In experiments on unstrained LaCo5 (P6/mmm), the volume is 14.96 Å³/atom (diffraction).
Q: What does SevenNet-l3i5 (machine-learned potential) give for CaCu5-type LaCo5 (+1% equibiaxial strain in (0001))?
A: The mean atomic volume is 14.7 Å3/atom.

Task: estimate the DFT-LDA result for rhombohedral Zn2SnGeO6 in #146 (under uniaxial strain of +2% in the [0001] direction).
Answer: conduction-band effective mass 0.22 m₀

Q: What does HSE give for monoclinic ordered Sc0.5In0.5N in #6?
A: The calculated min. direct gap is 2.764 eV.

Q: What does GGA-PBEsol give for rhombohedral Na2Li2OSe in #160?
A: The formation energy from the elements is -1.16 eV atom⁻¹.

Task: estimate the GGA-PBEsol result for face-centered cubic W (remark: doubtful: the cell is unstable against strain in DFT).
Answer: elastic stiffness coefficient c11 72.47 GPa, elastic stiffness coefficient c12 420.8 GPa and elastic stiffness coefficient c44 -139.2 GPa

Task: estimate the GGA-PBE result for orthorhombic HgZn4Se4Te in #44 (+1.2% equibiaxial strain in (001)).
Answer: longest Te bond length in the first coordination shell 2.647 Å and out-of-plane strain normal to (001) -1.435 %

Q: What does SevenNet-0 (machine-learned potential) give for orthorhombic BaTiTe2H2 in #25 (+1.5% equibiaxial strain in (100)) (remark: without LO-TO splitting)?
A: The highest-frequency Γ mode without LO–TO splitting is 1788 cm^-1.

Task: estimate the GGA-PBE result for monoclinic KBiZr2O6 in #12 (-0.75% equibiaxial strain in (010)).
Answer: longest O bond length in the first coordination shell 2.111 Å and out-of-plane strain normal to (010) 0.526 %

Q: What does r²SCAN give for monoclinic Pt3NiGe2Si2 in #6 (under uniaxial strain of +2.4% in the [001] direction, other dimensions fixed)?
A: The calculated Eg is 0.00 eV.

Q: What does MACE-MPA-0 (machine-learned potential) give for triclinic Mg3GeZn2O6 in #1 (remark: without LO-TO splitting)?
A: The highest-frequency Γ mode without LO–TO splitting is 569 cm^-1.

Q: What does r2SCAN+D3(BJ) give for monoclinic WMoS2Se2 in #8 (-0.75% equibiaxial strain in (100))?
A: The length of lattice vector a is 12.93 Å, the unit cell dimension b is 3.212 Å, the cell parameter along the c axis is 11.12 Å, the density ρ is 7.294 g/cm³, the average nearest-neighbor distance ⟨dNN⟩ is 2.436 Å and the shortest S–neighbor distance in the first coordination shell is 2.385 Å.

Task: estimate the GGA-PBEsol result for orthorhombic In3AlP3As in #39.
Answer: length of lattice vector a 8.240 Å, unit cell dimension b 8.220 Å, cell parameter along the c axis 11.61 Å, density ρ 4.555 g/cm³, average nearest-neighbor distance ⟨dNN⟩ 2.449 Å and shortest In–neighbor distance in the first coordination shell 2.539 Å

Task: estimate the PET-OMat-S (machine-learned potential) result for tetragonal Fe2Mn in #139 (under uniaxial strain of -4.5% in the [110] direction).
Answer: mean atomic volume 10.9 Å3/atom

Q: What does DFT-LDA give for trigonal Se in P3221 (+0.8% biaxial strain in the (0001) plane)?
A: The conduction-band effective mass is 0.07 m₀.

Task: estimate the DFT-LDA result for a sheet of SnMoSe4 (+0.8% uniaxial strain in its plane, at right angles to a shortest lattice vector).
Answer: density of states within about 0.2 eV of the Fermi energy 0.321 states/eV per atom and 2D uniaxial stress σ (positive in tension) 0.470 N/m

Q: What does MACE-MPA-0 (machine-learned potential) give for sibirskite (CaHBO3) ((001) biaxial strain, ε∥ = +2%, ε⊥ = 0)?
A: The strain energy per atom is 5.011 meV atom⁻¹ and the average in-plane normal stress (+ tensile, − compressive) is 3.495 GPa.

Task: estimate the PBE+D3(BJ) result for Na3Cu5O4 in Cm.
Answer: harmonic average of the effective mass of holes over crystal directions 0.958 m₀

Task: estimate the GGA-PBE result for hexagonal Lu8Te in #189 (under uniaxial strain of -3% in the [11-20] direction).
Answer: density of states within about 0.2 eV of the Fermi energy 1.011 states/eV per atom, strain energy per atom 6.954 meV atom⁻¹ and uniaxial tensile stress (negative in compression) -2.608 GPa

Q: What does GGA-PBEsol give for tetragonal BaMnPAs in #139 (-0.8% equibiaxial strain in (110))?
A: The calculated Eg is 0.00 eV.

Task: estimate the GGA-PBE result for cubic K2AuMnF6 in #225.
Answer: density of states within about 0.2 eV of the Fermi energy 0.145 states/eV per atom, spin polarisation of the electronic states near the Fermi level 100 % and maximum spin magnetic moment on a single atom 3.710 μ_B

Q: What does GGA-PBE give for tetragonal Ba2BiTaO6 in #123 (at 16 GPa)?
A: The density of states within about 0.2 eV of the Fermi energy is 0.112 states/eV per atom.

Task: estimate the r²SCAN result for Si3C2Ge in P3m1 (at 10 GPa).
Answer: density of states within about 0.4 eV of the Fermi energy 0.156 states/eV per atom

Q: What does DFT-LDA give for GeSnO4 in Cmmm (remark: without LO-TO splitting)?
A: The highest-frequency Γ mode without LO–TO splitting is 792 cm^-1.

Task: estimate the vdW-DF-cx result for hexagonal Co2RhNiP2 in #189 (at 15 GPa) (remark: doubtful).
Answer: density of states within about 0.4 eV of the Fermi energy 0.757 states/eV per atom

Q: What does MACE-MPA-0 (machine-learned potential) give for CsMgF3 in Pm-3m (-1.5% uniaxial strain along [111])?
A: The strain energy per atom is 1.200 meV atom⁻¹ and the uniaxial tensile stress (negative in compression) is -1.690 GPa.

In experiments on CoTe (P63/mmc), the density is 8.77 g/cm³ (B8) and a = 3.886, c = 5.36 Å (NiAs type).
Q: What does GGA-PBE give for hexagonal CoTe in #194?
A: The density ρ is 8.717 g/cm³, the average nearest-neighbor distance ⟨dNN⟩ is 2.630 Å, the length of lattice vector a is 3.933 Å, the cell parameter along the c axis is 5.307 Å and the avg. NN distance at the Co site (6 neighbors) is 2.630 Å.

Q: What does GGA-PBE give for cubic double perovskite Sr2CrReO6 (+0.5% equibiaxial strain in (001)) (remark: doubtful)?
A: The density ρ is 6.897 g/cm³, the average nearest-neighbor distance ⟨dNN⟩ is 2.130 Å, the shortest Sr–neighbor distance in the first coordination shell is 2.784 Å, the longest Sr bond length in the first coordination shell is 2.796 Å and the out-of-plane strain normal to (001) is -0.365 %.

Task: estimate the GGA-PBEsol result for CuPt-ordered GaAs0.5Sb0.5 in #160.
Answer: mean atomic volume 25.6 Å3/atom

Task: estimate the GGA-PBE result for monoclinic Pb2ScTaS6 in #12 (under uniaxial strain of -0.5% in the [100] direction).
Answer: harmonic average of the effective mass of holes over crystal directions 0.491 m₀, strain energy per atom 0.150 meV atom⁻¹ and uniaxial tensile stress (negative in compression) -0.388 GPa

Task: estimate the PET-OMAD-S (machine-learned potential) result for tetragonal BaSr2Sn3O9 in #123 (under uniaxial strain of +0.8% in the [110] direction).
Answer: mean atomic volume 13.6 Å3/atom

Q: What does DFT-LDA give for trigonal BAlN2 in #156?
A: The min. optical phonon freq. at Γ (imag. as negative) is 306.9 cm^-1.

Task: estimate the GGA-PBE result for monoclinic BaPI in #9 (+0.8% equibiaxial strain in (010)).
Answer: min. optical phonon freq. at Γ (imag. as negative) 30.53 cm^-1